Simulation summary

skippenite (Bi2Se2Te), substitutional Ge on the Bi site, 1 in 14
functional: LDA
computed widest gap near the Fermi level: 0.470 eV
computed gap between filled and empty levels: 0.000 eV
measured: undoped Bi2Se2Te (alloy, R-3m): band gap = 0.25 eV (ARPES at 10-80 K)

GeSi4 (space group R-3m)
functional: r2SCANh
computed widest gap near the Fermi level: 1.175 eV
computed gap between filled and empty levels: 1.175 eV
measured: Si0.8Ge0.2 (alloy, amorphous): optical gap = 1.62 eV (film, hydrogenated (a-Si1-xGex:H), glow discharge)

rhombohedral ordered Ga0.5Al1.5O3 (space group R3, No. 146)
functional: HSE06
computed widest gap near the Fermi level: 6.377 eV
computed gap between filled and empty levels: 6.377 eV
measured: Ga0.5Al1.5O3 (alloy, R-3c): band gap = 7.88 eV (film, XPS energy-loss onset)

SbBN2 (space group P-3m1)
functional: LDA
computed widest gap near the Fermi level: 1.448 eV
computed gap between filled and empty levels: 1.448 eV

galena (PbS) (space group Fm-3m)
functional: PBE0
computed widest gap near the Fermi level: 1.631 eV
computed gap between filled and empty levels: 1.631 eV
measured: band gap = 0.4 eV (bulk)

β-trisilicon tetranitride (space group P63/m, No. 176)
functional: LDA
computed widest gap near the Fermi level: 4.000 eV
computed gap between filled and empty levels: 4.000 eV
measured: Si3N4 (amorphous): band gap = 5.0 eV (stoichiometric)

theta-aluminum(III) oxide (space group C2/m, No. 12)
functional: PW91
computed widest gap near the Fermi level: 4.487 eV
computed gap between filled and empty levels: 4.487 eV
measured: band gap = 7.4 eV (θ)

trigonal Ga5Al3Se6S2 (space group P3m1, No. 156), neutral vacancy on the Al sublattice (site 2 of 3), 48-atom cell
functional: PBE+D3(BJ)
remark: doubtful: the moment doesn't fit the electron count, so bands are partly filled on this k-mesh
computed widest gap near the Fermi level: 0.340 eV
computed gap between filled and empty levels: 0.000 eV

Sc3AlN4 (space group C2/m)
functional: PBE0
computed widest gap near the Fermi level: 2.072 eV
computed gap between filled and empty levels: 2.072 eV

BiSb3S3Te3, two-dimensional crystal
functional: HSE06@PBE
computed widest gap near the Fermi level: 1.137 eV
computed gap between filled and empty levels: 1.137 eV

orthorhombic ordered Sn0.75Ge0.25O2 (space group Immm, No. 71)
functional: HSE06
computed widest gap near the Fermi level: 2.711 eV
computed gap between filled and empty levels: 2.711 eV

rhombohedral ordered AlP0.5As0.5 (space group R3m, No. 160)
functional: r2SCAN+D3(BJ)
computed widest gap near the Fermi level: 1.754 eV
computed gap between filled and empty levels: 1.754 eV

trigonal ordered In0.5Al0.5N (space group P3m1, No. 156)
functional: HSE06@PBE
computed widest gap near the Fermi level: 1.638 eV
computed gap between filled and empty levels: 1.638 eV
measured: In0.5Al0.5N (alloy, wurtzite, P63mc): optical gap = 2.56 eV (film, sputtered on sapphire, degenerate n-type 10^20-10^21 cm-3, Burstein-Moss shifted)

zinc-blende aluminium nitride, substitutional Si on the N site, 1 in 16
functional: LAK
computed widest gap near the Fermi level: 1.532 eV
computed gap between filled and empty levels: 0.000 eV
measured: undoped AlN (zinc blende, F-43m): band gap = 5.34 eV (indirect)

monoclinic Mo4S6TeSe (space group Cm, No. 8)
functional: GFN1-xTB (tight binding)
remark: doubtful: it relaxed to a cell whose proportions differ from the given one's by over 8%
computed widest gap near the Fermi level: 0.707 eV
computed gap between filled and empty levels: 0.707 eV

orthorhombic Cs2Rb2Cl3Br (space group Pmm2, No. 25), under +0.8% of biaxial strain in the (100) plane ({110} on the underlying tetragonal axes)
functional: HSE06+D3(BJ)
computed widest gap near the Fermi level: 5.789 eV
computed gap between filled and empty levels: 5.789 eV

tetragonal InGa2AlAs4 (space group P-4m2, No. 115)
functional: HSE06
computed widest gap near the Fermi level: 1.247 eV
computed gap between filled and empty levels: 1.247 eV

rhombohedral graphite (carbon), neutral H interstitial, under -0.75% of biaxial strain in the (0001) plane, 32-atom cell
functional: vdW-DF-cx
computed widest gap near the Fermi level: 0.318 eV
computed gap between filled and empty levels: 0.000 eV
measured: undoped C (diamond, Fd-3m): band gap = 5.47 eV (300 K)

monoclinic ordered GaP0.2As0.8 (space group Cm, No. 8)
functional: r2SCAN
computed widest gap near the Fermi level: 1.196 eV
computed gap between filled and empty levels: 1.196 eV
measured: GaP0.2As0.8 (alloy, F-43m): band gap = 1.62 eV (300 K)

orthorhombic ditantalum pentoxide (space group Cmmm, No. 65)
functional: HSE06
computed widest gap near the Fermi level: 3.653 eV
computed gap between filled and empty levels: 3.653 eV
measured: Ta2O5 (orthorhombic): band gap = 4.1 eV

tetragonal SiZrO4 (space group I-4m2, No. 119), substitutional Ti on the Zr site, under -3.6% of biaxial strain in the (001) plane (on the ordered crystal's own axes), 1 in 5
functional: PBE
computed widest gap near the Fermi level: 2.517 eV
computed gap between filled and empty levels: 2.517 eV
measured: undoped SiZrO4 (I41/amd): band gap = 7.1 eV (estimate from synchrotron-excited luminescence spectra)

monoclinic In2AlPAs2 (space group Cm, No. 8), neutral vacancy on the Al sublattice, 30-atom cell
functional: r2SCAN+rVV10
computed widest gap near the Fermi level: 1.071 eV
computed gap between filled and empty levels: 0.000 eV

InGaZnO4 (space group R3m), H substituting for O (next to 3 In and 1 Zn), 1 in 16
functional: r2SCAN+D3(BJ)-ATM
computed widest gap near the Fermi level: 2.354 eV
computed gap between filled and empty levels: 0.000 eV
measured: undoped InGaZnO4 (phase not stated): band gap = 3.4 eV

monoclinic LaLuF6 (space group P2/m, No. 10), substitutional Hf on the La site, 1 in 4
functional: PBE
computed widest gap near the Fermi level: 6.364 eV
computed gap between filled and empty levels: 0.198 eV